Computed values

According to AM05, a two-dimensional (2D) nanosheet of AgAs₂BiSe₆ has a me* of 0.12 m₀. At the PBEsol level, RhLa₃S₂ [I4/mmm] shows an enthalpy of formation of -1.64 eV per atom. According to r²SCAN0, C₄H₉PO₄S [Pc] (+3% uniaxial strain along [001], other dimensions held) has a theoretical band gap of 6.42 eV. According to r²SCAN+rVV10, PdCoIr₂Si₂ [P3m1] (-3% biaxial strain in the (0001) plane, other dimensions held) has a net magnetic moment μ of 0.16 μB per atom. At the revTPSS level, Au₃Mn [Pm3̄m] (remark: not the ground state) shows a density of states within about 0.2 eV of the Fermi energy of 0.495 states/eV per atom, an average vF of 6.579 10⁵ m/s, a spin polarization near the Fermi level of -38.48 % and a largest local magnetic moment (spin contribution) of 4.108 μB. At the HSE06 level, iron oxyfluoride (FeOF) [P4₁2₁2] (remark: not the ground state) shows a theoretical band gap of 2.71 eV. At the PBEsol level, Mg₃CdO₄ [Pmm2] (remark: without LO-TO splitting) shows a maximum zone-center phonon frequency (no LO-TO splitting) of 565 cm^-1. At the r2SCAN level, BaSrCa2Bi2O [I4mm] shows a reciprocal of the direction-averaged inverse hole effective mass of 0.233 m₀. According to r2SCAN, NiRu₇W₂ [P3m1] has a volume of 13.8 Å³ per atom. At the SevenNet-0 (machine-learned potential) level, HfGeO4 [Cmmm] shows a volume of 11.2 Å³ per atom. As measured, HfGeO4 (I41/a) has a volume of 10.34 Å³/atom (diffraction). According to MACE-MPA-0 (machine-learned potential), SnGeO₄ [I4̄] has a compression modulus of 25 GPa. At the PET-OMAD-S (machine-learned potential) level, AlSc₂ [P6₃/mmc] (+0.5% biaxial strain in the (10-10) plane) shows a strain energy per atom of 0.401 meV/atom and a mean in-plane normal stress in the tension-positive convention of 0.635 GPa. According to PBEsol, Zn₂CuCdO₄ [P2/m] (at 4 GPa) has a density of states within about 0.2 eV of the Fermi energy of 0.451 states/eV per atom. At the PBEsol level, Ag₃Ni₁₂Pd [P4/mmm] (remark: without LO-TO splitting) shows a maximum zone-center phonon frequency (no LO-TO splitting) of 272 cm^-1. At the AM05 level, Ta₅Sb [P2/m] shows a density of states within about 0.2 eV of the Fermi energy of 0.688 states/eV per atom. At the PBEsol level, Au₆MnTa [C2/m] shows a volume of 16.7 Å³ per atom.